First-principles data

| crystal | space group | system | theory | volume per atom [A^3/atom] | measured |
|---|---|---|---|---|---|
| LuSeF | P4/nmm | - | DFT (r2SCAN) | 16.9 | - |
| lead zinc tungstate | Fm-3m | - | DFT (r2SCAN) | 12.8 | - |
| N4 Os1 Th2 | I4/mmm | - | DFT (r2SCAN) | 14.8 | - |
| Cr2 O4 Pb1 | Fd-3m | - | DFT (PBE) | 12.9 | - |
| H5 Ru1 Sr2 | P4/mmm | - | DFT (r2SCAN) | 13.5 | - |
| Co1 Fe11 Pt4 | P-4m2 | - | DFT (r2SCAN) | 13.0 | - |
| Co2 Cr1 Li1 O4 | P1 | - | r²SCAN+U | 9.2 | - |
| Ba1 Si2 Te6 Zn1 | P1 | - | HSEsol | 32.2 | - |
| C2 Gd1 N4 Na1 | R-3m | - | DFT (r2SCAN) | 14.7 | - |
| As1 Be2 Ca1 P1 | P2/m | - | DFT (r2SCAN) | 16.8 | - |
| CeRu3Si2 | P6/mmm | no spin | DFT (r2SCAN) | 16.1 | - |
| Co1 Cr1 Li2 S4 | C2/m | - | DFT (r2SCAN) | 15.0 | - |
| Ba2 Co1 Se6 Ta1 | Pnnm | - | r²SCAN+rVV10 | 24.9 | - |
| VOBr | Pmmn | - | DFT (PBE) | 20.5 | volume 17.92 Å³/atom (diffraction) |
| Ag3PO4 | Pmn21 | - | DFT (r2SCAN) | 14.1 | Ag3PO4 (P-43n): volume 13.68 Å³/atom (diffraction) |
| Li1 S3 Ta1 | Cmcm | - | DFT (r2SCAN) | 17.2 | - |
| La2Cu2O5 | P4/mmm | - | DFT (r2SCAN) | 13.3 | La2Cu2O5 (Pbam): volume 12.53 Å³/atom (diffraction) |
| Be2 Co1 O3 | Cmc21 | - | r²SCAN+U | 8.2 | - |
| F6 Fe1 Mg1 | P-1 | - | r²SCAN+U | 12.0 | - |
| dittmarite-type KNiPO4·H2O | - | - | r²SCAN+rVV10 | 10.5 | - |
| β-lithium beryllium silicate | - | - | DFT (PBE) | 9.1 | volume 8.88 Å³/atom (diffraction) |
| Ca1 P2 Sr2 | P-3m1 | - | LAK | 30.7 | - |
| Al3 Ho1 | R-3m | - | DFT (PBE) | 19.3 | volume 18.98 Å³/atom (diffraction) |
| LuTaC2 | R-3m | - | DFT (PBE) | 12.5 | - |